Simulation summary

Ti2PSb (space group P63/mmc, hexagonal) (under uniaxial strain of -1% in the [11-20] direction) was studied in HSE12s, where its average DOS within approximately ±0.2 eV of the Fermi level equals 0.279 states/eV per atom, its strain energy equals 0.796 meV atom⁻¹ and its uniaxial stress (tension positive) equals -1.489 GPa.
IrRhIn4 (space group P4/mmm, tetragonal) was studied in DFT-LDA, where its average DOS within approximately ±0.2 eV of the Fermi level equals 0.532 states/eV per atom.
Within HISS, CH6BF4N3 (space group R3m, rhombohedral) (P = 2 GPa) is found to have a calculated Eg^dir of 8.278 eV and an orientationally averaged effective hole mass (harmonic average) of 3.153 m_0. As measured, CH6BF4N3 (R3m) at ambient pressure has an optical gap of 6.42 eV (UV transmission cut-off edge).
Cs3PSeS2 (space group Cm, monoclinic) (ordered, space group Cm, 33% unlike pairs) was studied in PET-MAD-S 1.6 (machine-learned potential), where its G_VRH equals 6.75 GPa, its E_VRH equals 17.57 GPa, its highest zone-center phonon frequency of the computed cell equals 442.4 cm-1, its ΔE relative to the Cm ordered structure (67% unlike pairs) equals -0.010 meV atom⁻¹, its ν_VRH equals 0.300 and its aggregate compressional wave velocity VP equals 2.493 km/s.
VAu3 (space group Pm-3m, cubic) (parallel magnetic moments) was studied in WC, where its average DOS within approximately ±0.4 eV of the Fermi level equals 0.994 states/eV per atom, its spin polarization near EF equals 53.11 % and its largest atomic spin magnetic moment equals 2.513 μB.
Li7TaO6 (space group R3, rhombohedral) (+1% biaxial (10-10) strain at constant perpendicular cell length) was studied in r²SCAN, where its orientationally averaged effective hole mass (harmonic average) equals 1.226 m_0, its strain energy equals 0.957 meV atom⁻¹ and its half-trace of the in-plane stress tensor (compression negative) equals 2.551 GPa.
Within GGA-PBEsol, AuPb (space group P21/m) is found to have an average distance from the Pb site to its 6 nearest neighbors of 3.021 angstrom.
Within GGA-PBEsol, Ga3In4As4Sb3 (space group R3m) (at 8 GPa) (remark: doubtful: the gap is so narrow that the bands may be inverted) is found to have a me* of 0.03 m_0.
CrAg5 (space group Cmmm, orthorhombic) was studied in PBEsol+DMFT, where its highest long-lived on-site d-electron moment in the paramagnetic (PM) phase equals 4.561 μB and its largest instantaneous d-electron local moment equals 4.612 μB.
Be2Cd3S4Te (space group R3m, rhombohedral) was studied in TASK, where its calculated Eg^dir equals 2.220 eV.
Sr4Zr4O11 (space group Amm2, orthorhombic) was studied in GGA-PBEsol, where its volume per atom equals 14 Å^3/atom.
Within GGA-PBEsol, RbLuO2 (space group R-3m, rhombohedral) is found to have a volume per atom of 16 Å^3/atom. Experimentally, it has a volume of 15.98 Å³/atom (diffraction).
Fe3CoNi2 (space group C2/m, monoclinic) was studied in SevenNet-0 (machine-learned potential), where its volume per atom equals 11 Å^3/atom.
Within revM11, Pb5ZnSe3Te3 (space group P3m1, trigonal) is found to have a calculated bandgap energy of 4.4 eV.
Within BEEF-vdW, Pt5CuAl4 (space group P4/mmm) is found to have a lowest optical phonon frequency at Γ (imaginary shown as negative) of 45.56 cm-1.
Pd3Si4 (space group C2/m, monoclinic) (+2% biaxial (001) strain at constant perpendicular cell length) was studied in r²SCAN, where its average DOS within approximately ±0.2 eV of the Fermi level equals 0.337 states/eV per atom and its half-trace of the in-plane stress tensor (compression negative) equals 5.544 GPa.
Within SevenNet-0 (machine-learned potential), CoNi8 (space group I4/mmm, tetragonal) is found to have an elastic stiffness c44 of 113.7 GPa, a ν_VRH of 0.339, an aggregate compressional wave velocity VP of 6.066 km/s, a transverse elastic wave velocity in the polycrystal of 2.997 km/s and a Debye temperature ΘD from the average sound velocity of 452.7 K.
Within r²SCAN, Hf5Ti3Mo6 (space group Pm) is found to have an E_form of 0.1 eV/atom.
Within GGA-PBEsol, MgPb4SSe4 (space group I4/m, tetragonal) ((001) biaxial strain, ε = -1%) is found to have an orientationally averaged effective hole mass (harmonic average) of 0.171 m_0, a strain energy of 2.747 meV atom⁻¹ and a half-trace of the in-plane stress tensor (compression negative) of -1.603 GPa.
PdZrF6 (space group I4/m, tetragonal) (using the CuZrF6 cell parameters) was studied in r²SCAN, where its average DOS within approximately ±0.2 eV of the Fermi level equals 0.787 states/eV per atom.
Within r²SCAN, AgAuGa2Se4 (space group Aem2) is found to have a ΔE relative to the I-4 configuration of 43.66 meV atom⁻¹.
Cs3KO8 (space group C2, monoclinic) was studied in SevenNet-l3i5 (machine-learned potential), where its lowest optical phonon frequency at Γ (imaginary shown as negative) equals 35.25 cm-1.
Y6O6TeS2 (space group P-31m, trigonal) was studied in MACE-MPA-0 (machine-learned potential), where its elastic stiffness c44 equals 60.26 GPa, its ν_VRH equals 0.259, its aggregate compressional wave velocity VP equals 5.677 km/s, its transverse elastic wave velocity in the polycrystal equals 3.236 km/s and its Debye temperature ΘD from the average sound velocity equals 411.5 K.
Within B1WC, Na2ScCrSe4 (space group P2/m, monoclinic) (moments aligned ↑↑↓) is found to have a total magnetic moment per atom of 0.1 μ_B/atom.
Within CHGNet 0.3.0 (machine-learned potential), SnCdTeSe (space group P4/mmm, tetragonal) (P = 2 GPa) is found to have a volume per atom of 28 Å^3/atom.
SrSbAsO6 (space group P-31m, trigonal) was studied in GW (G0W0@r2SCAN), where its calculated Eg^dir equals 5.621 eV.
Within GW (G0W0@PBE), NaH (space group Fm-3m) is found to have a calculated Eg^dir of 7.031 eV.
Within GGA-PBEsol, AuPbSeF (space group P4/nmm, tetragonal) is found to have a density of 10.73 g/cm^3, an average nearest-neighbor distance ⟨dNN⟩ of 2.665 angstrom, an a of 4.040 angstrom, a length of lattice vector c of 9.518 angstrom and an average distance from the Au site to its 8 nearest neighbors of 2.826 angstrom.
Within r²SCAN, Mo6Al7 (space group R-3m, rhombohedral) (under uniaxial strain of +1% in the [0001] direction) is found to have an average transverse strain of -0.208 %.
Na3Ga (space group P4/mmm, tetragonal) was studied in MS-B86bl, where its E_form equals 0.1 eV/atom.
Within r²SCAN, Sc4SiGeO10 (space group I-4m2, tetragonal) is found to have a volume per atom of 13 Å^3/atom.
Within GGA-PBEsol, Ti4Co (space group Ibam, orthorhombic) is found to have a volume per atom of 15 Å^3/atom.